First-principles data

Calculations on alpha-PbO2-type GeO2 with PBE+rVV10L yield a computed E_gap of 1.92 eV. In experiments on GeO2 (rutile, P42/mnm), the band gap is 4.68 eV (10 K, optical absorption).
Calculations on B4SbN3 (P-43m, #215) with DFT (PBEsol) yield a computed E_gap of 0.00 eV.
Calculations on TiZnBr6 (R-3, #148) (in the unit cell of ZnTiCl6) with DFT (PBEsol) yield a computed E_gap of 0.80 eV.
With r2SCANh, we obtain for ordered Ba0.5Sr0.5TiO3 (R3m, #160) (+2% biaxial strain parallel to (0001)) a computed E_gap of 3.49 eV. Experiment gives Ba0.5Sr0.5TiO3 (alloy, Pm-3m) an optical gap of 3.96 eV (film).
Calculations on YSeH (P-6m2) (+2.4% uniaxial strain along [11-20], other dimensions held) with HSE06@PBE yield a computed E_gap of 2.18 eV.
With GW (G0W0@PBE), we obtain for ZrO2 (P4_2/nmc, #137) (+3% biaxial strain parallel to (001)) a computed E_gap of 4.85 eV. In the lab, unstrained ZrO2 (tetragonal, P42/nmc) shows a band gap of 5.8 eV.
Calculations on Cd2STe (P3m1) (+3% biaxial strain in the (0001) plane) with WC (remark: doubtful: the gap is so narrow that the bands may be crossed or inverted) yield a computed E_gap of 0.10 eV.
Calculations on TiV3O8 (P2/m) (+0.5% biaxial strain in the (001) plane) with DFT-LDA yield a computed E_gap of 0.00 eV.
With DFT-LDA, we obtain for ScGe2SbTe5 (P3m1, #156) a computed E_gap of 0.41 eV.
Calculations on Pb2AlNbO6 (Pmm2) (+1.5% biaxial strain in the (001) plane, other dimensions held) with DFT-LDA yield a computed E_gap of 1.22 eV.
Calculations on a two-dimensional (2D) nanosheet of GeBiSbS4 with HSE06 hybrid DFT yield a computed E_gap of 0.47 eV.
With PBE+D3(BJ)-ATM, we obtain for ZrTiS2Se2 (P3m1) (-3% biaxial strain in the (0001) plane) a computed E_gap of 0.00 eV.